[DFT-PBEsol] CuAg2VS3Se (Cm, monoclinic): bulk modulus = 34 GPa
[PET-MAD-S 1.6 (machine-learned potential)] BaCu2S2 (I4/mmm, tetragonal), +1.5% uniaxial deformation along [110] (remark: without LO-TO splitting): top optical phonon = 295 cm-1
[SCAN] IrGe (Pnma, orthorhombic), [100], [001] shear strain component = +3.6%: density of states within about 0.2 eV of the Fermi level = 0.510 states/eV per atom
[mBEEF] Fe2P-type palladium silicide, +2% isotropic strain within the (10-10) plane: density of states within about 0.2 eV of the Fermi level = 0.209 states/eV per atom
[DFT-r2SCAN] Ba2In7Sn (P-4m2, tetragonal), at 0.5 GPa: lattice constant a = 5.060 Å, lattice constant c = 11.83 Å, density = 6.564 g/cm³, mean distance to the nearest neighbour = 3.083 Å, shortest distance from Ba to its first shell of neighbours = 3.845 Å, longest distance from Ba to its first shell of neighbours = 3.896 Å
[DFT-PBEsol] MgC4O4 (I4_1/amd, tetragonal): volume = 11.3 Å³/atom
[DFT-PBEsol] Y2Ru3Cu (R-3m), +1.2% biaxial strain in the (0001) plane: volume = 17.1 Å³/atom
[HSEsol] Au6Si (R-3m): theoretical band gap = 0.00 eV
[DFT-HSE06] Sn2BiScSe2S3 (Cm, monoclinic), +1.2% isotropic strain within the (001) plane: volume = 27.6 Å³/atom
[DFT-PBEsol] InAl4Sb2As3 (I-4m2, tetragonal): theoretical band gap = 0.64 eV
[evGW@r2SCAN] SiC2N4 (Pn-3m), +3.6% biaxial strain in the (111) plane: median energy of the optical transitions = 10.70 eV
[DFT-HSE06] GaAl3P3As (Pm): shortest distance from P to its first shell of neighbours = 2.363 Å, longest distance from P to its first shell of neighbours = 2.390 Å
[Stillinger-Weber (force field)] Cd5Hg3S7Te (Cm, monoclinic): shear modulus (Hill average) = 31.21 GPa, Young's modulus (Hill average) = 79.92 GPa, Poisson's ratio (Hill average) = 0.281, longitudinal speed of sound in a polycrystal = 4.107 km/s, transverse speed of sound in a polycrystal = 2.268 km/s, elastic Debye temperature = 254.2 K
[MEAM (force field)] CoPt7 (Fm-3m, cubic), -2% isotropic strain within the (001) plane: energy relative to the unstrained cell = 9.820 meV/atom, mean in-plane stress, positive in tension = -5.640 GPa
[mBJ] SnSi2O6 (C222), -2.4% biaxial strain in the (001) plane: hole mass (harmonic mean over directions) = 2.304 m_e
[DD-PBE0] NaAg2YCl6 (R3, rhombohedral): theoretical band gap = 5.23 eV
[r2SCAN+SOC] Lu8AsP3Sb4 (I4/mmm, tetragonal): density of states within about 0.4 eV of the Fermi level = 0.100 states/eV per atom
[r2SCAN+SOC] AgInSn (C2/m, monoclinic), -1% uniaxial deformation along [001]: density of states within about 0.2 eV of the Fermi level = 0.438 states/eV per atom
[DFT-r2SCAN] NbPtGa (P-62m, hexagonal): density = 12.34 g/cm³, mean distance to the nearest neighbour = 2.674 Å, lattice constant a = 7.439 Å, lattice constant c = 3.013 Å, mean distance from the Ga site to its 12 nearest neighbours = 2.850 Å
[LDA+SOC] NiAs-type AlAs (P63/mmc): density of states within about 0.2 eV of the Fermi level = 0.195 states/eV per atom, mean Fermi velocity = 6.784 10⁵ m/s
[DFT-PBEsol] InGeTe3 (P2_1/m, monoclinic): energy of formation = -0.10 eV/atom
[HSE06+D3] HfZrSnSe6 (R3, rhombohedral): lattice constant a = 6.552 Å, lattice constant c = 19.20 Å, density = 6.016 g/cm³, mean distance to the nearest neighbour = 2.675 Å
[MS2] HfZrSi2C4 (P3m1, trigonal), +4.5% isotropic strain within the (0001) plane: volume = 13.9 Å³/atom
[DFT-r2SCAN] 4H-zinc sulfide, -3% uniaxial deformation along [1-100]: volume = 19.3 Å³/atom; vs lab value: unstrained ZnS (4-layer polytype, P63mc): volume 19.81 Å³/atom (diffraction)
[DFT-r2SCAN] Zr4Li (C2/m, monoclinic): energy of formation = 0.13 eV/atom
[WC] Ru3Cu2Co2 (C2/m): density of states within about 0.2 eV of the Fermi level = 1.133 states/eV per atom, spin polarisation near the Fermi level = -14.24 %, largest spin moment on one atom = 1.191 μB
[PBEsol+DMFT] CoAg7 (I4/mmm, tetragonal): largest lasting moment of a d shell in the paramagnet = 1.886 μB, largest instantaneous moment of a d shell = 1.960 μB
[r2SCAN+SOC] ScAg5As (P4/mmm, tetragonal), +2% isotropic strain within the (001) plane: density of states within about 0.2 eV of the Fermi level = 0.469 states/eV per atom, energy relative to the unstrained cell = 3.680 meV/atom, mean in-plane stress, positive in tension = 1.292 GPa
[DFT-PBEsol] LuScSi (I4/mmm, tetragonal), -3% isotropic strain within the (001) plane: density of states within about 0.2 eV of the Fermi level = 1.286 states/eV per atom, energy relative to the unstrained cell = 19.93 meV/atom, mean in-plane stress, positive in tension = -4.928 GPa
[B1WC] MgMo5Se8 (F-43m, cubic): theoretical smallest direct gap = 0.958 eV
[DFT-PBEsol] Ga5AlP5As (P3m1, trigonal): hole mass (harmonic mean over directions) = 0.244 m_e
[DFT-HSE06] Ti2AlN MAX phase: energy of formation = -1.27 eV/atom